{"compound": "TiTa5C4", "space_group": "No. 12", "method": "r2SCAN", "average volume per atom [Å³ per atom]": 13}
{"compound": "NaMgTaIr", "space_group": "No. 129", "method": "r2SCAN", "average volume per atom [Å³ per atom]": 21}
{"compound": "Pd4B", "space_group": "No. 6", "method": "r2SCAN", "average volume per atom [Å³ per atom]": 13}
{"compound": "Zn16Sn8Si8BiP31", "space_group": "No. 1", "method": "r2SCAN", "average volume per atom [Å³ per atom]": 21}
{"compound": "Sc6SiSe5", "space_group": "No. 12", "method": "r2SCAN", "average volume per atom [Å³ per atom]": 21}
{"compound": "MgSiB2", "space_group": "No. 131", "method": "r2SCAN", "average volume per atom [Å³ per atom]": 12}
{"compound": "Cu2V4O11", "space_group": "C2/m", "method": "r²SCAN+U", "average volume per atom [Å³ per atom]": 12}
{"compound": "ThPa2Te9", "space_group": "No. 2", "method": "optB86b-vdW", "average volume per atom [Å³ per atom]": 32}
{"compound": "Zr2Ge", "space_group": "No. 140", "method": "r2SCAN", "average volume per atom [Å³ per atom]": 20}
{"compound": "MnAl2O5", "space_group": "No. 15", "method": "r2SCAN", "average volume per atom [Å³ per atom]": 9}
{"compound": "Hf3TaMn3Fe5", "space_group": "No. 156", "method": "r2SCAN", "average volume per atom [Å³ per atom]": 14}
{"compound": "orthorhombic copper germanate", "space_group": "No. 51", "method": "r²SCAN+rVV10", "average volume per atom [Å³ per atom]": 12, "experiment": "volume = 11.98 Å³/atom (diffraction)"}
{"compound": "BaW3N6", "space_group": "No. 193", "method": "r²SCAN+rVV10", "average volume per atom [Å³ per atom]": 15}
{"compound": "Nb4SbO8(PO4)3", "space_group": "No. 81", "method": "rev-vdW-DF2", "average volume per atom [Å³ per atom]": 12}
{"compound": "Sr2LaV2O7", "space_group": "No. 63", "method": "r2SCAN", "average volume per atom [Å³ per atom]": 13}
{"compound": "MgAl2Si10O24", "space_group": "No. 1", "method": "r2SCAN", "average volume per atom [Å³ per atom]": 22}
{"compound": "LiZnGaAs2", "space_group": "P-4m2", "method": "r²SCAN+rVV10", "average volume per atom [Å³ per atom]": 19}
{"compound": "titanium dioxide (TiO2)", "space_group": "No. 62", "method": "r2SCAN", "average volume per atom [Å³ per atom]": 12, "experiment": "TiO2 (P42/mnm): volume = 10.41 Å³/atom (diffraction)"}
{"compound": "KLiTh2O5", "space_group": "No. 140", "method": "r2SCAN", "average volume per atom [Å³ per atom]": 15}
{"compound": "AuInTe2", "space_group": "R-3m", "method": "r2SCAN", "average volume per atom [Å³ per atom]": 35}
{"compound": "CuGaSi2P4", "space_group": "No. 7", "method": "r2SCAN", "average volume per atom [Å³ per atom]": 18}
{"compound": "Ti8N9", "space_group": "I4/mmm", "method": "r2SCAN", "average volume per atom [Å³ per atom]": 10}
{"compound": "Ta4Ni48Ge12C", "space_group": "No. 99", "system": "no spin", "method": "r2SCAN", "average volume per atom [Å³ per atom]": 11}
{"compound": "SrLaCuTiO6", "space_group": "P2/c", "method": "r2SCAN", "average volume per atom [Å³ per atom]": 12}